We ran GGA-PBE on a freestanding sheet of cadmium dichloride (R-3m) (2-layer slab) and found that its valence band maximum below the vacuum level is 7.98 eV.
When the (100) facet of manganese monoarsenide (Pnma) (8.1 Å thin film) is calculated with GGA-PBEsol, the specific surface energy is 2.11 J m⁻².
When a S-for-N substitution in rock salt zirconium(III) nitride (1 of 16 replaced) is calculated with SCAN, the DOS near E_F (about ±0.4 eV) is 0.320 states/eV per atom.
When a freestanding sheet of GeBiSbTe4 (R3m) (1-layer-thick film) is calculated with DFT-LDA (remark: doubtful), the valence band maximum below the vacuum level is 5.32 eV.
We ran PBE+D3(BJ) on a Cl-for-Se substitution (3-fold site) in antimony(III) selenide (Pnma) (1 of 24 replaced) and found that its cell length a is 11.60 Å, its lattice constant b is 4.016 Å, its lattice parameter c is 11.34 Å, its mean dopant-site bond length (CN = 3) is 2.908 Å and its lattice volume change on a per-atom basis is 0.296 %.
We ran GGA-PBEsol on cerium monotelluride (Fm-3m) and found that its DOS near E_F (about ±0.2 eV) is 3.831 states/eV per atom, its degree of spin polarisation around E_F is 73.97 % and its maximum site-projected spin moment is 0.777 μB. Measurements on it find an ordered moment of 0.3 μB (for Ce, at a low temperature).
When KAlF4 (I-4m2) is calculated with GGA-PBE, the cell length a is 7.321 Å, the crystallographic density D_x is 2.362 g/cm3, the mean nearest-neighbour distance is 1.900 Å and the smallest interatomic separation is 1.716 Å.
We ran HSE06 hybrid DFT on the (100) facet of thorium oxide selenide (P4/nmm) (4.0 Å thin film) and found that its calculated band gap E_g is 3.80 eV. Experimentally, bulk ThOSe (P4/nmm) has a band gap of 1.65 eV (single crystal, single-crystal optical absorption).
We ran GGA-PBE on In substituting for Si (site 5 of 5) in W3GeSi5 (Cm) (1 in 15) and found that its DOS near E_F (about ±0.4 eV) is 0.203 states/eV per atom.
When the (001) facet of rock salt yttrium monoantimonide (Fm-3m) (9.2 Å thin film) is calculated with revPBE, the DOS near E_F (about ±0.2 eV) is 0.136 states/eV per atom.
We ran r2SCAN meta-GGA on a freestanding sheet of orthorhombic germanium(II) selenide (2-layer slab) and found that its calculated direct band gap is 1.171 eV. In experiments on GeSe (Pnma), the smallest direct gap is 1.52 eV (nanostructure, 4 layers, diffuse reflectance).
We ran rSCAN on theta-aluminium oxide and found that its calculated direct band gap is 5.679 eV. Measurements on Al2O3 (α, R-3c) find a band gap of 8.8 eV (direct).
We ran GGA-PBE on 3C-gallium monophosphide and found that its ε_s is 12.9. Experimentally, GaP (F-43m) has a static permittivity of 11 (298 K).
We ran GGA-PBEsol on the (100) facet of NiPtGeSi (Pmn21) (8.7 Å thin film) and found that its DOS near E_F (about ±0.2 eV) is 0.459 states/eV per atom.
When HfZr5N8 (I-4) is calculated with GGA-PBE, the energy of mixing ΔE_mix (reference states: Hf3N4 and Zr3N4, both in space group I-43d) is 0.255 meV per atom.
We ran PBE+D3 on the (11-20) facet of hexagonal lanthanum oxysulphide (6.1 Å thin film) (remark: doubtful: it includes the strain energy of another functional's geometry) and found that its specific surface energy is 1.16 J m⁻².
We ran GGA-PBE on the (100) facet of PdPtSi (I-4m2) (8.2 Å thin film) (remark: doubtful) and found that its specific surface energy is 1.23 J m⁻².
We ran PBE+D3(BJ) on an I-for-Te substitution (site 3 of 5) in Zr2Hf3S5Te5 (P3m1) (doped with 20% iodine) and found that its cell length a is 3.726 Å, its lattice parameter c is 31.38 Å, its mean dopant-site bond length (CN = 3) is 2.934 Å and its lattice volume change on a per-atom basis is 0.160 %.
We ran GGA-PBE on a neutral Mg vacancy in MgZnO2 (R3m) (28-atom cell) and found that its total spin magnetic moment of the cell is 2 μB and its maximum site-projected spin moment is 0.374 μB.
We ran GGA-PBEsol on the (010) surface of monoclinic HfO2 (P21/c) (7.7 Å film) and found that its electron affinity (EA) is 1.76 eV. In the lab, HfO2 (phase not stated) shows an electron affinity of 2.5 eV.
We ran GGA-PBE on a neutral S vacancy defect (next to 2 Re and 1 Ta) in ReTaS2Te2 (Imm2) (24 atoms per supercell) and found that its DOS near E_F (about ±0.4 eV) is 0.556 states/eV per atom.
When the (10-10) surface of wurtzite InN (P63mc) (12.3 Å film) is calculated with HSE06 hybrid DFT, the valence band maximum below the vacuum level is 5.67 eV.
We ran r2SCAN meta-GGA on the (10-10) facet of CoRh (R-3m) (6.1 Å thin film) and found that its magnetic moment per atom is 1.54 μ_B/atom.
When the (110) surface of NbW6 (C2/m) (4.4 Å film) is calculated with GGA-PBE, the DOS near E_F (about ±0.2 eV) is 1.063 states/eV per atom.